Computed values

| compound | space group | case | theory | average volume per atom [Å^3/atom] | experiment |
|---|---|---|---|---|---|
| Mo2 Si2 V1 | P4/mbm | (001) in-plane biaxial strain of -2.4% | PET-MAD-S 1.6 (machine-learned potential) | 13.5 | - |
| Br2 Ca1 Cl4 K1 Sb1 | C2 | - | DFT (PBEsol) | 32.9 | - |
| O1 S2 Sb2 | C2/m | - | r2SCAN+D3(BJ) | 21.8 | O1 S2 Sb2 (P-1): volume = 21.36 Å³/atom (diffraction) |
| Ag4 Au4 Pb1 | I4/mmm | - | MACE-MPA-0 (machine-learned potential) | 19.2 | - |